Computed values

OS₈ (space group Pca2₁, no. 29), 8 GPa / r2SCAN+D3(BJ) / unit-cell parameter a: 11.94 Å / cell parameter along the b axis: 7.510 Å / unit-cell parameter c: 7.066 Å / crystal density: 2.856 g/cm³ / mean NN distance: 1.882 Å / distance from sulfur to the closest atom in its first coordination shell: 1.485 Å [expt.: OS8 (Pca21): a = 13.197, b = 7.973, c = 8.096 Å (diffraction, on the paper's own axes); OS8 (Pca21) at ambient pressure: density 2.13 g/cm³]
Ge₆SSe₃Te₂ (space group P3m1, no. 156), (0001) plane strained biaxially by +2% / HSE / unit-cell parameter a: 4.068 Å / unit-cell parameter c: 20.53 Å / crystal density: 5.419 g/cm³ / mean NN distance: 2.708 Å / distance from germanium to the closest atom in its first coordination shell: 2.609 Å / ε⊥ (normal to the (0001) plane): -2.332 %
C₂H₇N₃O₂ (space group P1̄, no. 2) / r2SCAN+D3(BJ) / unit-cell parameter a: 4.254 Å / cell parameter along the b axis: 6.268 Å / unit-cell parameter c: 8.423 Å / crystal density: 1.630 g/cm³ / mean NN distance: 1.126 Å [expt.: a = 4.345, b = 6.295, c = 8.543 Å (single crystal, 293 K, single-crystal X-ray diffraction, on the paper's own axes)]
Ca2Ta2O7 (space group Fd-3m) / HSE / unit-cell parameter a: 10.44 Å / crystal density: 6.468 g/cm³ / mean NN distance: 2.051 Å / distance from oxygen to the closest atom in its first coordination shell: 1.972 Å / maximum distance from O to its first-shell neighbors: 2.260 Å [expt.: a = 10.42 Å (pyrochlore)]
FeS₄V₄ (space group I4/m, no. 87) / r²SCAN / unit-cell parameter a: 8.885 Å / unit-cell parameter c: 3.177 Å / crystal density: 5.136 g/cm³ / mean NN distance: 2.315 Å
Cu₂F₆Li (space group P321, no. 150) / r²SCAN / unit-cell parameter a: 4.972 Å / unit-cell parameter c: 4.343 Å / crystal density: 4.429 g/cm³ / mean NN distance: 1.875 Å
Fe₃Sn (space group P6₃/mmc, no. 194), [11̄00] axis strained uniaxially by +0.5% / GGA-PBEsol / unit-cell parameter a: 5.369 Å / unit-cell parameter c: 4.249 Å / crystal density: 8.994 g/cm³ / mean NN distance: 2.498 Å / distance from tin to the closest atom in its first coordination shell: 2.675 Å / maximum distance from Sn to its first-shell neighbors: 2.713 Å [expt.: unstrained Fe3Sn (Ni3Sn type (D0_19), P63/mmc): a = 5.458, c = 4.361 Å (X-ray diffraction)]
NbSn2S6 (space group C2/m), +3% uniaxial strain along [001] / r2SCAN+D3(BJ) / unit-cell parameter a: 13.21 Å / cell parameter along the b axis: 3.544 Å / unit-cell parameter c: 8.970 Å / crystal density: 4.274 g/cm³ / mean NN distance: 2.509 Å / distance from niobium to the closest atom in its first coordination shell: 2.471 Å
GePb₆Sn (space group Pmm2, no. 25), 0.5 GPa / r²SCAN / unit-cell parameter a: 4.718 Å / cell parameter along the b axis: 4.737 Å / unit-cell parameter c: 13.60 Å / crystal density: 7.839 g/cm³ / mean NN distance: 2.879 Å / distance from lead to the closest atom in its first coordination shell: 2.792 Å
AlCuTi₂ (space group Pmmm, no. 47), 8 GPa / r²SCAN / unit-cell parameter a: 2.811 Å / cell parameter along the b axis: 3.882 Å / unit-cell parameter c: 10.40 Å / crystal density: 5.450 g/cm³ / mean NN distance: 2.538 Å / distance from titanium to the closest atom in its first coordination shell: 2.465 Å
PtRu₇ (space group Fmm2, no. 42), [010] axis strained uniaxially by +1% / r²SCAN / unit-cell parameter a: 5.421 Å / cell parameter along the b axis: 8.684 Å / unit-cell parameter c: 9.394 Å / crystal density: 13.56 g/cm³ / mean NN distance: 2.660 Å / distance from ruthenium to the closest atom in its first coordination shell: 2.653 Å
Ag3AsO3 (space group R3c) / r²SCAN / unit-cell parameter a: 8.068 Å / unit-cell parameter c: 10.57 Å / crystal density: 7.468 g/cm³ / mean NN distance: 1.979 Å / distance from silver to the closest atom in its first coordination shell: 2.270 Å / maximum distance from Ag to its first-shell neighbors: 2.530 Å